First-principles data

When Zn6Se5Te (space group P3m1) is calculated with PBE, the theoretical smallest direct gap is 0.385 eV. When MgInAlO4 (space group R3m) (at 6 GPa) is calculated with mBJ, the theoretical smallest direct gap is 5.072 eV. We ran PW91 on ordered Mg0.25Zn0.75O (space group Amm2) (+2% uniaxial strain along [100]) and found that its theoretical smallest direct gap is 1.389 eV. When Mg0.25Zn0.75O (alloy, wurtzite, P63mc) is measured, the band gap is 3.8 eV (film, 300 K, optical absorption). When ordered WSe0.25S1.75 (space group Cm) (-2.4% biaxial strain in the (100) plane, other dimensions held) is calculated with PBE+D3(BJ), the theoretical smallest direct gap is 1.285 eV. When Zn2CdCaO4 (space group Amm2) (+3% biaxial strain in the (010) plane, other dimensions held) is calculated with GW (G0W0@PBE), the theoretical smallest direct gap is 1.545 eV. We ran HSE06@PBE on chalcopyrite MgSiN2 (-0.5% uniaxial strain along [001]) and found that its theoretical smallest direct gap is 4.978 eV. In the lab, MgSiN2 (Pna21) shows a smallest direct gap of 6.35 eV (film, optical transmittance). We ran HSEsol on GaB4N5 (space group R3m) and found that its theoretical smallest direct gap is 4.414 eV. When ordered Sc0.25In0.75N (space group Pm-3m) is calculated with r²SCAN, the theoretical smallest direct gap is 0.963 eV.